yttrium aluminum garnet (Y3Al5O12): calculated and measured properties

C11: calculated: revTPSS 319 GPa; PBE0 334 GPa; r2SCAN+D4 341 GPa; HSE06 hybrid DFT 333 GPa; HSEsol 349 GPa; DFT (PBE) 300 GPa; DFT-LDA 344 GPa; r2SCAN meta-GGA 336 GPa; DFT (PBEsol) 320 GPa; BEEF-vdW 301 GPa; rev-vdW-DF2 315 GPa; rVV10 307 GPa; LAK 336 GPa; revPBE 285 GPa | lab: 334 GPa (single crystal, 298 K); 333.5 GPa (garnet); 333 GPa (cubic); 328.1 GPa (cubic, single crystal, 298 K)
Young's modulus: calculated: revPBE 246 GPa; r2SCAN0 299 GPa; B3LYP 277 GPa; vdW-DF-cx 270 GPa; HSE06 hybrid DFT 282 GPa; HSE06+D3 294 GPa; DFT (PBEsol) 266 GPa; DFT (PBE) 255 GPa; r2SCAN meta-GGA 283 GPa; PBE0 283 GPa; DFT-LDA 282 GPa; RPBE 243 GPa; revTPSS 265 GPa; LAK 285 GPa | lab: 283 GPa (garnet); 282 GPa; 284 GPa (ceramic)
Bulk modulus: calculated: PET-OMAD, Reuss's bound at 300 K, on a structure that the potential relaxed and DFT didn't 170 GPa; r2SCAN meta-GGA 187 GPa; vdW-DF-cx 180 GPa; DFT (PBEsol) 180 GPa; SCAN 189 GPa; r2SCAN0 197 GPa; rVV10 172 GPa; DFT-LDA 194 GPa; PBE0 186 GPa; LAK 186 GPa; PBE+D3 177 GPa; DFT (PBE) 168 GPa; HSEsol 195 GPa; HSE06 hybrid DFT 186 GPa | lab: 185 GPa (garnet, single crystal)
C12: calculated: r2SCAN+rVV10 116 GPa; PBE0 113 GPa; vdW-DF3-opt2 109 GPa; vdW-DF-cx 108 GPa; DFT-LDA 120 GPa; DFT (PBE) 102 GPa; r2SCANh 115 GPa; r2SCAN meta-GGA 113 GPa; revPBE 96.8 GPa; DFT (PBEsol) 111 GPa; B3LYP 107 GPa; HSE06 hybrid DFT 112 GPa; r2SCAN0 118 GPa; HSEsol 119 GPa | lab: 111 GPa (single crystal, 300 K); 111.2 GPa (295 K)
Transverse speed of sound: calculated: revTPSS 4.84 km/s; vdW-DF-cx 4.88 km/s; r2SCAN meta-GGA 4.99 km/s; rVV10 4.86 km/s; DFT (PBEsol) 4.82 km/s; rev-vdW-DF2 4.85 km/s; r2SCAN+rVV10 4.99 km/s; SCAN 5 km/s; vdW-DF3-opt2 4.85 km/s; DFT (PBE) 4.8 km/s; r2SCAN+D4 5 km/s; vdW-DF2 4.88 km/s; MS2 4.92 km/s; DFT-LDA 4.88 km/s | lab: 5.03 km/s (garnet, single crystal); 4.95 km/s (Voigt-Reuss-Hill average of measured elastic constants); 4.94 km/s (garnet, 298 K, zero-pressure intercept of fit to high-pressure data, sideband fluorescence)
Longitudinal speed of sound: calculated: DFT (PBEsol) 8.39 km/s; r2SCAN+rVV10 8.66 km/s; r2SCAN meta-GGA 8.62 km/s; vdW-DF2 8.33 km/s; r2SCAN+D4 8.65 km/s; PBE+D3 8.37 km/s; DFT (PBE) 8.28 km/s; rev-vdW-DF2 8.41 km/s; LAK 8.7 km/s; revPBE 8.18 km/s; BLYP 8.27 km/s; DFT-LDA 8.55 km/s; r2SCAN+D3 8.66 km/s; optB86b-vdW 8.41 km/s | lab: 8.6 km/s (garnet, single crystal); 8.52 km/s (garnet, 298 K, zero-pressure intercept of fit to high-pressure data, sideband fluorescence); 8.56 km/s (garnet)